First-principles data

coesite (silica) in C2/c, window: 770 1250; PBEsol; wavenumber of the most intense infrared band in the 770–1250 cm⁻¹ region 1041 cm^-1; integrated molar absorption coefficient of the strongest IR line from 770 to 1250 cm⁻¹ 582 km/mol per formula unit; summed intensity of all IR-active modes within 770–1250 cm⁻¹ per unit volume 54.63 km/mol per Å³; fraction of the full-spectrum IR intensity in the strongest line between 770 and 1250 cm⁻¹ 23 %; ω_max(Γ) without LO-TO splitting 1194 cm^-1 [observed: SiO2 (rutile (stishovite), P42/mnm): highest zone-centre phonon = 967 cm⁻¹ (Raman scattering)]